Computed values

crystal	symmetry	theory	volume [Å³ per atom]	observed
GaAuIr	P4mm	r2SCAN meta-GGA	15.2	-
NbGa₂₄B₇N₃₂	P1	HSE06 hybrid DFT	10.5	-
K₁₅BaO(CN₂)₇(OH)	Cm	r2SCAN+rVV10	17.5	-
Li2ZnSe2	Pmn21	r2SCAN+rVV10	20.0	-
Hf₆Hg₃N₄	R3̄m	r2SCAN meta-GGA	15.3	-
Tl3SbSe4	I-43m	r2SCAN+rVV10	30.4	-
GaMnO₃	P1̄	r2SCAN meta-GGA	10.0	-
orthorhombic LaFeO3	Pnma	r2SCAN+U+rVV10	12.1	volume = 12.10 Å³/atom (50 K, diffraction)
Na₆CrO₈	Pmn2₁	r2SCAN meta-GGA	12.7	-
PO₂	Pnma	HSE06+D3	12.0	-
Nb₃HfS₂	Pmma	r2SCAN+rVV10	17.7	-
PtNiCs₄As₄	C2/m	HSE06 hybrid DFT	33.8	-